DFT-LDA run on Lu1 Ni5 in P6/mmm (remark: doubtful) finished: volume per atom = 12.3 Å3/atom; vs expt.: volume 13.39 Å³/atom (diffraction)
TM run on Hf3VN in Pm-3m, on the lattice of Hf3TaN finished: theoretical electronic band gap = 0.00 eV
DD-r²SCANH run on Ag1 Al1 In1 Li1 S4 in I-4, strained +2.25% in shear between [001] and [100] finished: theoretical electronic band gap = 3.65 eV
GAM run on ordered WS1.5Te0.5, ultrathin sheet (remark: doubtful) finished: EA = 4.09 eV